Computed values

Compound & Symmetry & Case & experiment & Theory & Remark & Result \\
\hline
AgBiS2 & R-3m & - & AgBiS2 (phase not stated): formation enthalpy -118.6 kJ/mol (298 K, EMF) & r²SCAN & - & energy of formation -0.31 eV per atom \\
strontium manganese oxide (Sr3Mn2O5) & Immm & - & - & PBEsol & - & net moment 0.67 μB per atom \\
sodium lithium gold carbide (Na2LiAu3C6) & R32 & - & - & HSE06 & - & lattice constant a 7.335 Å; density 4.913 g/cm³; mean distance to the nearest neighbour 1.746 Å \\
lithium barium iron nitride (LiBa2Fe2N3) & C2/c & - & - & r²SCAN & - & computed band gap 0.73 eV \\
intermetallic Ag4Co & Ibam & +1.5% [100] uniaxial strain & - & MS1 & - & density of states within about 0.2 eV of the Fermi level 0.363 states/eV per atom; spin polarisation near the Fermi level -22.19 %; largest spin moment on one atom 1.990 μB \\
Ag5Te2Se & C2/c & (001) in-plane biaxial strain of +2.4%, no out-of-plane cell relaxation & - & r²SCAN & doubtful: the average over energy may be far from the value at the Fermi level itself, and can even change the other way & density of states within about 0.4 eV of the Fermi level 0.407 states/eV per atom \\
intermetallic NiAl4 & I4/m & - & - & HSE06 & - & computed band gap 0.00 eV \\
intermetallic Re3Pt12Ni & P4/mmm & - & - & PET-OMat-S (machine-learned potential) & - & lowest optical phonon at the zone centre (negative if imaginary) 42.63 cm⁻¹ \\
TiSeO & P31 & - & - & PBEsol & - & elastic Debye temperature 152.8 K \\
intermetallic Ir3Ga & Fm-3m & - & - & BEEF-vdW & - & density of states within about 0.2 eV of the Fermi level 1.441 states/eV per atom; mean Fermi velocity 2.016 10⁵ m/s; spin polarisation near the Fermi level -27.37 %; largest spin moment on one atom 0.475 μB \\
scandium germanide (ScGe2) & Cmcm & - & - & r²SCAN & - & volume 18.4 Å³ per atom \\
BaSiOSe2 & P212121 & - & - & r2SCANh & - & computed smallest direct gap 4.099 eV \\
AgNaIn2Se4 & I-42m & - & - & OFR2 & doubtful & hole mass (harmonic mean over directions) 0.340 m_e \\
scandium indium sulfide (ScInS2) & R-3m & - & - & PBEsol & - & lowest optical phonon at the zone centre (negative if imaginary) 57.53 cm⁻¹ \\
BaIn2O4 & P21/m & -0.8% biaxial strain in the (100) plane & unstrained BaIn2O4 (P21/c): volume 14.68 Å³/atom (diffraction) & PBEsol & - & volume 15.4 Å³ per atom \\
uranium molybdenum sulfide (UMo6S8) & R-3 & +1% equibiaxial strain in (10-10) & - & PBEsol & - & density of states within about 0.4 eV of the Fermi level 0.534 states/eV per atom; spin polarisation near the Fermi level 74.48 %; energy relative to the unstrained cell 2.446 meV/atom; mean in-plane stress, positive in tension 2.227 GPa \\
B2CS & I-42d & - & - & HSE06 & - & lattice constant a 4.127 Å; lattice constant c 8.170 Å; density 3.136 g/cm³; mean distance to the nearest neighbour 1.719 Å \\
niobium molybdenum selenide (NbMoSe4) & Pmmn & - & - & HSE06+D3(BJ) & - & computed band gap 0.00 eV \\
BaPd2Zn & Pmmn & - & - & r²SCAN & - & energy of formation -0.60 eV per atom \\
Al4P3As & R3m & - & - & r²SCAN & - & hole mass (harmonic mean over directions) 0.362 m_e \\
intermetallic WAu7 & I4/mmm & - & - & EAM (force field) & doubtful: it relaxed to a cell whose proportions differ from the given one's by over 8% & bulk modulus 164 GPa \\
intermetallic Ti6Co5Ir & Immm & -2% [010] uniaxial strain & - & HSE06 & - & net moment 0.45 μB per atom \\
intermetallic Nb11Mo & Immm & - & - & PBEsol & - & computed band gap 0.00 eV \\
gold copper germanide (Au2CuGe4) & R-3m & - & - & PBEsol & without LO-TO splitting & top optical phonon 227 cm⁻¹ \\